1. ordered Sc₀.₅In₀.₅N in R3m: PBE average volume per atom 15.2 A^3/atom
2. B2 ScCu in Pm-3m: PBEsol average volume per atom 16.6 A^3/atom [lab value: volume 17.26 Å³/atom (diffraction)]
3. Cu-Al compound CuAl₃ in Pm-3m: PBE average volume per atom 15.1 A^3/atom
4. CsCl-type RhAl, at 4.5 gigapascals: PET-OMAD-S (machine-learned potential) average volume per atom 12.8 A^3/atom
5. Nb-Rh compound NbRh₃ in Pm-3m: PBEsol average volume per atom 14.2 A^3/atom [lab value: volume 14.43 Å³/atom (diffraction)]
6. B4PN3 in P-43m: PBEsol average volume per atom 7.3 A^3/atom
7. GeSiC2 in P-4m2: PBEsol+D3(BJ) average volume per atom 11.0 A^3/atom
8. indium nitride (InN), -2.4% (0001) biaxial strain: PBE average volume per atom 15.8 A^3/atom [lab value: unstrained InN (P63mc): volume 15.39 Å³/atom (diffraction)]
9. calcium aluminum silicide (CaAl₂Si₂) in P-3m1: vdW-DF-C09 average volume per atom 20.8 A^3/atom [lab value: volume 21.11 Å³/atom (diffraction)]
10. CuAu-ordered Ga2PAs in P-4m2: r2SCAN average volume per atom 21.7 A^3/atom
11. Au-Cu-In compound Au₂CuIn in P-6m2: r²SCAN+D3(BJ) average volume per atom 17.1 A^3/atom
12. AlBN₂ in P-4m2: PBE average volume per atom 8.2 A^3/atom
13. aluminum nitride (AlN), ε_[1-100] = +2.4%, uniaxial: PBEsol average volume per atom 10.6 A^3/atom [lab value: unstrained AlN (P63mc): volume 10.43 Å³/atom (diffraction)]
14. hafnium vanadium boride (HfVB₂) in P4/mmm: SevenNet-0 (machine-learned potential) average volume per atom 12.3 A^3/atom
15. AlB2-type TiB₂, -3% (0001) biaxial strain: PET-MAD-S 1.6 (machine-learned potential) average volume per atom 8.1 A^3/atom [lab value: unstrained TiB2 (P6/mmm): volume 8.59 Å³/atom (diffraction)]
16. beta-LiAl in Fd-3m, ε_[111] = -1.5%, uniaxial: PET-OMat-S (machine-learned potential) average volume per atom 15.7 A^3/atom